First-principles data

formula, space group, functional, volume [Å³/atom], expt.
GaBaF5, P2_1, r²SCAN, 14.1, GaBaF5 (P212121): volume 14.02 Å³/atom (diffraction)